Calculated properties

[LDA] ScAlCl6, sheet, +3% biaxial strain in its plane: energy relative to the unstrained structure = 9.213 meV/atom, average in-plane stress (tensile positive) = 1.183 N/m
[MACE-MPA-0 (machine-learned potential)] Hf1 Rh5 (Cmmm): E_f = -0.47 eV per atom
[GGA-PBEsol] niobium disilicide (NbSi2) (Cmcm): atomic volume = 14.8 Å^3/atom; vs experiment: NbSi2 (P6222): volume = 14.60 Å³/atom (diffraction)
[HSE06] Cu1 Pt1 Sr2 (P63/mmc), -1.5% biaxial strain parallel to (0001): calculated Eg = 0.00 eV